First-principles data

Task: estimate the DFT (PBEsol) result for LaFeS3 (Pnma).
Answer: density 5.192 g/cm³, mean distance to the nearest neighbour 2.434 Å, lattice constant a 6.787 Å, lattice constant b 9.108 Å, lattice constant c 6.021 Å and mean distance from the S site to its 2 nearest neighbours 2.345 Å

Task: estimate the PET-MAD-S 1.6 (machine-learned potential) result for SrSnO3 (strontium stannate) (Imma) (at 2.5 GPa).
Answer: volume 13.1 Å³ per atom
When SrSnO3 (Pnma) at ambient pressure is measured, the volume is 13.13 Å³/atom (diffraction).